DFT results

We ran GGA-PBEsol on MgSi2O5 (Cmcm) (remark: doubtful: two programs disagree under PBEsol) and found that its G_VRH is 83.78 GPa, its VRH Young's modulus is 216.4 GPa, its νH is 0.292, its isotropic aggregate VP is 9.014 km/s, its isotropic aggregate VS is 4.888 km/s and its Debye temperature (elastic) is 766.7 K.

When HfCuGaAl (Pmmm) is calculated with DFT-LDA, the electronic DOS in a window of about ±0.2 eV centered on the Fermi energy is 0.327 states/eV per atom and the average electron speed at the Fermi level is 6.438 10⁵ m/s.

In the lab, CuAl0.5Ga0.5O2 (alloy, R-3m) shows a band gap of 2.84 eV (optical absorption). When Cu2GaAlO4 (Pnnm) is calculated with HSE, the theoretical Eg is 3.03 eV.

In experiments on Cu2HgGeS4 (I-42m), a = 5.49, c = 10.55 Å (stannite, 300 K) and the density is 5.5339 g/cm³ (low-temperature tetragonal, calculated from X-ray cell). When stannite Cu2HgGeS4 is calculated with r²SCAN, the a is 5.507 angstrom, the length of lattice vector c is 10.49 angstrom, the mass density is 5.515 g cm⁻³ and the average nearest-neighbor distance is 2.305 angstrom.